{"formula": "Ag2CdSiS4", "sg": "I-42m", "xc": "r2SCAN", "electron effective mass m_n* (density of states) [m₀]": 0.22, "300 K effective density of conduction-band states N_C [cm^-3]": 2.6e+18, "energy difference between the first and second conduction bands [eV]": 1.63, "effective hole mass [m₀]": 1.2, "hole DOS mass m_dh [m₀]": 3.0, "N_v at room temperature [cm^-3]": 1.3e+20}
{"formula": "BaScAu2Sb2", "sg": "P-3m1", "xc": "r2SCAN+rVV10", "DOS at E_F with SOC [per eV per atom]": 0.56}
{"formula": "MgRhAs", "sg": "P4/nmm", "xc": "r2SCAN", "volume magnetization μ_0M [T]": 0.049, "spin polarization P at the Fermi energy [%]": 9}
{"formula": "Zn2GeO4", "sg": "R-3", "xc": "r2SCAN", "bulk elastic modulus [GPa]": 122, "experimental value": "bulk modulus 117.8 GPa (powder, 295 K, synchrotron X-ray diffraction in a diamond anvil cell)"}
{"formula": "Yb2HfH8", "sg": "Imm2", "xc": "r2SCAN", "m_e*[001] [m₀]": 0.91, "m_e* along a [m₀]": 1.4, "electron effective mass m_e* along the b direction [m₀]": 2.5}
{"formula": "Sr2Au4ZnGa3", "sg": "P-4m2", "xc": "r2SCAN", "average QTAIM atomic volume of Sr [Å³]": 18.9, "average QTAIM atomic volume of Au [Å³]": 27.2, "average QTAIM atomic volume of Zn [Å³]": 15.9, "average QTAIM atomic volume of Ga [Å³]": 16.9}
{"formula": "Tl2PuSbTe4", "sg": "P2/m", "xc": "r2SCAN+rVV10 shifted to the HSE06 gap", "calculated energy difference ΔE (absorption onset minus band gap) [eV]": 1.04, "photon energy at which the direct absorption coefficient reaches 10 μm⁻¹ [eV]": 1.95, "589 nm absorption coefficient due to k-conserving transitions [per μm]": 15, "limiting efficiency of a 0.5-micrometre-thick solar cell based on the direct absorption spectrum [%]": 6.5}
{"formula": "C14H16O4S", "sg": "P-1", "xc": "r2SCAN + spin-orbit coupling", "band gap E_g including spin-orbit coupling (r2SCAN) [eV]": 3.52}
{"formula": "AgAlGeSe4", "sg": "I-4", "xc": "r2SCAN+rVV10", "elastic modulus c16 [GPa]": -0.9}
{"formula": "Sc5RuAl4", "sg": "P4/mmm", "xc": "r2SCAN", "imaginary dielectric function ε_2 (interband only) at 0.5 eV": 15, "imaginary dielectric function ε_2 (interband only) at 0.75 eV": 13, "imaginary dielectric function ε_2 (interband only) at 1 eV": 20, "imaginary dielectric function ε_2 (interband only) at 1.25 eV": 25, "imaginary dielectric function ε_2 (interband only) at 1.5 eV": 29, "imaginary dielectric function ε_2 (interband only) at 2 eV": 29}
{"formula": "Ni3RhTe8", "sg": "C2/m", "xc": "r2SCAN+rVV10", "average Ni Bader charge [e]": 0.07, "average Rh Bader charge [e]": -0.23, "average Te Bader charge [e]": 0.00}
{"formula": "C8H4ClNO2", "sg": "Pna21", "xc": "r2SCAN+rVV10", "2p-projected electron count per N site in the occupied bands": 3.6, "VBM-referenced center of mass of the occupied N 2p partial DOS [eV]": -5.78, "3p-projected electron count per Cl site in the occupied bands": 5.1, "VBM-referenced center of mass of the occupied Cl 3p partial DOS [eV]": -3.22}
{"formula": "Sc3Pd2Zn7", "sg": "R-3m", "xc": "r2SCAN", "reflectance at a wavelength of 450 nm [%]": 42, "reflectance at a wavelength of 550 nm [%]": 44, "reflectance at a wavelength of 633 nm [%]": 57, "reflectance at a wavelength of 650 nm [%]": 61}
{"formula": "LiPdInF6", "sg": "P42nm", "xc": "r2SCAN shifted to the HSE06 gap", "refractive index n (λ → ∞)": 1.56, "optical permittivity ε_opt": 2.42, "optical constant n at 589 nm": 1.57, "long-wavelength Δn": 0.029, "birefringence at 589 nm": 0.028, "Abbe number (ν_d)": 43}
{"formula": "Ta4Cu3", "sg": "P6/mmm", "xc": "r2SCAN", "DOS at the Fermi level [per eV per atom]": 0.68}
{"formula": "MoH5C9O3F3", "sg": "P1", "xc": "r2SCAN+rVV10", "hole effective mass at 2° from the c axis [m₀]": 20, "hole band mass in a direction inclined at 10° to [100] [m₀]": 46}